Calculated properties

## Sr<sub>2</sub>CuO<sub>3</sub> (Immm, no. 71), +2% uniaxial strain along [001], other dimensions held
HSE06 results
minimum optical phonon frequency ω<sub>min</sub> at the Γ point (imaginary modes negative): 111.8 cm-1

## Rb3ScBr6 (R-3)
PBEsol results
elastic modulus C<sub>33</sub>: 14.84 GPa
elastic modulus C<sub>44</sub>: 3.98 GPa
ν<sub>H</sub>: 0.362
polycrystalline longitudinal sound velocity: 2.271 km/s
transverse wave speed c<sub>T</sub> in a polycrystalline solid: 1.055 km/s
elastic-constant Debye temperature T<sub>D</sub>: 105.6 K

## TiPd<sub>4</sub> (I4/m, no. 87)
PBEsol results
minimum optical phonon frequency ω<sub>min</sub> at the Γ point (imaginary modes negative): 125.3 cm-1
e-ph resistivity at 300 K (I ∥ ab): 68.34 micro-ohm cm
c-axis electron-phonon resistivity at 300 K: 63.66 micro-ohm cm
λ<sub>ep</sub>: 0.440
electron mean free path (EMFP) at 300 K: 2.813 nm

## Tl$_2$HgCdCl$_2$ (#115)
PET-OMat-S (machine-learned potential) results
maximum phonon frequency at Γ (simulation cell): 105.8 cm-1
enthalpy of mixing ΔH<sub>mix</sub> from the P4/nmm end members HgTlCl and CdTlCl: -3.581 meV/atom

## CdS (R3m, no. 160)
AM05 results
calculated E<sub>g</sub>^dir: 1.161 eV
experimental value: CdS (P63mc): band gap 2.45 eV (298 K)

## SrGeO<sub>3</sub> (Pm-3m, no. 221), at 10 GPa
MACE-MPA-0 (machine-learned potential) results
volume: 10.8 A^3/atom
experimental value: SrGeO3 (C2/c) at ambient pressure: volume 15.91 Å³/atom (293 K, diffraction)

## L10 FePt
HISS results
volume: 14.7 A^3/atom
experimental value: volume 13.70 Å³/atom (diffraction)

## BeHg2Zn2Se5 (I-4m2)
HSEsol results
calculated band gap: 1.34 eV

## BaSrCa<sub>3</sub>Te<sub>5</sub> (Cm, no. 8)
MACE-MPA-0 (machine-learned potential) results
shear modulus (VRH average): 21.78 GPa
aggregate Young's modulus Y (VRH): 53.79 GPa
maximum phonon frequency at Γ (simulation cell): 166.5 cm-1
enthalpy of mixing ΔH<sub>mix</sub> from the C2/m end members BaCa<sub>4</sub>Te<sub>5</sub> and BaSr<sub>4</sub>Te<sub>5</sub>: 4.838 meV/atom
ν<sub>H</sub>: 0.235
polycrystalline longitudinal sound velocity: 3.729 km/s

## RbNbO3 (R3m)
SevenNet-l3i5 (machine-learned potential) results
minimum optical phonon frequency ω<sub>min</sub> at the Γ point (imaginary modes negative): 147.9 cm-1

## Au<sub>5</sub>Ag (Cmmm, no. 65), +0.5% uniaxial strain along [010]
EAM (force field) results
remark: without LO-TO splitting
highest Γ-point phonon frequency: 143 cm-1

## HfNi<sub>3</sub>Zn<sub>4</sub> (I4/mmm, no. 139), on the lattice of HfTi3Zn4
PBEsol+SOC results
density of electronic states g(E) within roughly 0.2 eV on either side of the Fermi level: 1.176 states/eV per atom
maximum site-projected spin moment: 0.048 μ_B